DFT results

vdW-DF3-opt1 run on Sc4RhAu2Ga (R-3m), at a pressure of 6 GPa finished: density of states within about 0.2 eV of the Fermi energy = 0.649 states/eV per atom
r²SCAN run on Sr2GeO2Te2 (C2/m) finished: formation energy = -1.82 eV atom⁻¹
r2SCANh run on Ga2TeSe (P-6m2), P-6m2 order with 33% unlike pairs finished: calculated energy gap = 1.13 eV; vs experiment: GaTe0.5Se0.5 (alloy, monoclinic, C2/m): band gap = 1.8 eV (nanostructure, photoluminescence)
HSE run on YLiO2 (P63/mmc) finished: cell volume per atom = 14.9 Å³ per atom; vs experiment: YLiO2 (P21/c): volume = 12.87 Å³/atom (diffraction)
HSE run on ZrGaAl2 (P4/mmm) (remark: without LO-TO splitting) finished: highest phonon wavenumber at q = 0 (without LO–TO splitting) = 317 cm-1
PBEsol+SOC run on Sc6Ru4FeCo (P4/mmm), uniaxial strain ε = +1% along [100] finished: density of states within about 0.4 eV of the Fermi energy = 0.889 states/eV per atom, largest atomic spin magnetic moment = 1.751 μB, largest absolute orbital contribution to an atom's magnetic moment = 0.082 μB
GGA-PBEsol run on YCuS2 (C2/m), lattice parameters set to YCuSe2 values finished: calculated energy gap = 1.44 eV
HSEsol run on V2Al (I4/mmm) finished: K0 = 174 GPa